## CdSnGePAs (space group P1)
LDA results
D(E) averaged from about 0.4 eV below to about 0.4 eV above E_F: 0.122 states/eV per atom

## hexagonal GaTe (space group P63/mmc), -2.4% uniaxial strain along [1-100]
r2SCAN+D3(BJ) results
remark: without LO-TO splitting
highest phonon wavenumber at q = 0 (without LO–TO splitting): 291 cm^-1
experiment: GaTe (P63/mmc): highest zone-centre phonon 287.3 cm⁻¹ (film, 9 nm, Raman)

## NaLi2AuI4 (space group I-42m)
PBEsol results
cell volume per atom: 34.6 A^3/atom

## Cu3PSe4 (space group I-42m)
SevenNet-0 (machine-learned potential) results
single-crystal elastic constant C44: 20.27 GPa
ν_H: 0.390
isotropic aggregate V_P: 3.963 km s⁻¹
speed of sound (shear waves, polycrystal): 1.684 km s⁻¹
Debye temperature from elastic constants: 205.5 K

## InAl2BN4 (space group P-42m), +3.6% uniaxial strain along [001]
r²SCAN results
mean strain normal to the load axis: -1.054 %

## ZrMo2AlN4 (space group P3m1)
PBEsol results
K_0: 209 GPa

## Ga2PSb (space group R3m)
r²SCAN results
unit cell dimension a: 4.097 Å
length of lattice vector c: 20.15 Å
calculated density: 4.968 g cm⁻³
mean distance to the closest neighbouring atom: 2.438 Å
minimum distance from Sb to its nearest neighbors: 2.570 Å
maximum first-shell Sb–neighbour separation r_max: 2.649 Å

## ZnPbSn2Te4 (space group P2/m)
r²SCAN results
D(E) averaged from about 0.2 eV below to about 0.2 eV above E_F: 0.156 states/eV per atom

## Pb3SeTe2 (space group Immm), -1% biaxial strain in the (001) plane
LC-ωPBE results
theoretical lowest direct band-gap energy E_dir: 4.165 eV

## SrO2 (space group C2/c)
LDA results
cell volume per atom: 14.1 A^3/atom
experiment: SrO2 (I4/mmm): volume 13.76 Å³/atom (diffraction)

## RuNiCu (space group P4mm)
BEEF-vdW results
cell volume per atom: 12.5 A^3/atom

## Mg2Cd2Zn2Se5S (space group C2)
r²SCAN results
cell volume per atom: 25.2 A^3/atom